Sr₂TiNbO₆ in P4/mmm, (001) plane strained biaxially by -1%
functional: PBE
lattice constant a: 3.967 Å
lattice constant c: 8.054 Å
density: 5.398 g/cm³
mean distance to the nearest neighbour: 2.139 Å
shortest distance from Sr to its first shell of neighbours: 2.738 Å
longest distance from Sr to its first shell of neighbours: 2.918 Å

SbGa₂P₃ in I-4m2
functional: PBEsol
calculated band gap: 0.00 eV

Ga₂SeS in P6₃mc, (0001) plane strained biaxially by +1.5%
functional: PBE+D3(BJ)
remark: doubtful
static dielectric constant: 9.8

GeSi₅N₈ in Pm, -3% equibiaxial strain in (001), other strain components zero
functional: PET-OMAD-S+D3(BJ) (machine-learned potential)
energy relative to the unstrained cell: 33.69 meV/atom
mean in-plane stress, positive in tension: -17.74 GPa

TiSnS₄, ultrathin sheet
functional: revPBE
remark: doubtful: the gap is so narrow that the bands may be crossed or inverted
calculated band gap: 0.12 eV

Ni in Fm-3m
functional: LDA
magnetic moment: 0.58 μB per atom
measured: saturation moment per atom 0.61 μB (fcc, 298 K)

NaNbO₂ in P6₃/mmc
functional: PET-OMat-S (machine-learned potential)
bulk modulus: 137 GPa

B2 NiSi in Pm-3m
functional: r2SCAN
density of states within about 0.2 eV of the Fermi level: 0.258 states/eV per atom
mean Fermi velocity: 6.919 10⁵ m/s
energy relative to the P213 structure: 131.0 meV/atom

NiAs-type PtSb, (11-20) plane strained biaxially by -2%
functional: LDA (VWN)
density of states within about 0.2 eV of the Fermi level: 0.448 states/eV per atom

MnPtFe₆ in P4/mmm
functional: MACE-MPA-0 (machine-learned potential)
bulk modulus: 131 GPa

BaSeO₄ in F-43m
functional: PBEsol
elastic constant C11: 57.89 GPa
elastic constant C12: 38.64 GPa
elastic constant C44: -4.18 GPa

HfSn₃S₈ in P2/m, (001) plane strained biaxially by +0.5%
functional: PBE+D3(BJ)
energy relative to the unstrained cell: 0.472 meV/atom
mean in-plane stress, positive in tension: 0.728 GPa

LaRh₃B₂ in P6/mmm
functional: MACE-MPA-0 (machine-learned potential)
volume: 13.9 Å³ per atom
measured: volume 13.63 Å³/atom (diffraction)

Zr2AlN in P63/mmc, +2% biaxial strain in the (0001) plane, other dimensions held
functional: PBEsol
density of states within about 0.2 eV of the Fermi level: 0.399 states/eV per atom

SiGe in P3m1
functional: Tersoff (force field)
bulk modulus: 86 GPa

CdSiNSb in P3m1, ε_[1-100] = +1.5%, uniaxial
functional: PBE
lowest optical phonon at the zone centre (negative if imaginary): 65.57 cm⁻¹